crystal & space group & method & remark & highest zone-center phonon [cm-1] & expt. \\
\hline
potassium diuranate (K$_{2}$U$_{2}$O$_{7}$) & P2$_{1}$/c & r2SCAN & without LO-TO splitting & 776 & - \\
potassium molybdate(VI) (K$_{2}$MoO$_{4}$) & C2/m & r2SCAN & without LO-TO splitting & 910 & - \\
Mg$_{2}$ZnTe$_{3}$ & Cc & r2SCAN+rVV10 & without LO-TO splitting & 270 & - \\
trivanadium tetrasulfide (V$_{3}$S$_{4}$) & P6$_{3}$/m & r2SCAN & without LO-TO splitting & 382 & - \\
Tl$_{2}$PdCl$_{6}$ & Fm-3m & r2SCAN+rVV10 & without LO-TO splitting & 342 & - \\
KCdZn$_{2}$(BO$_{3}$)$_{2}$F & P-31c & r2SCAN & without LO-TO splitting & 1244 & - \\
LaPO4 & P21/c & r2SCAN & without LO-TO splitting & 1084 & highest zone-centre phonon = 1092 cm⁻¹ (powder, 295 K, infrared absorption) \\
SiP2O7 & P21/c & r2SCAN & without LO-TO splitting & 1294 & SiP2O7 (cubic, Pa-3): highest zone-centre phonon = 1234 cm⁻¹ (polycrystal, Ag mode, Raman spectroscopy) \\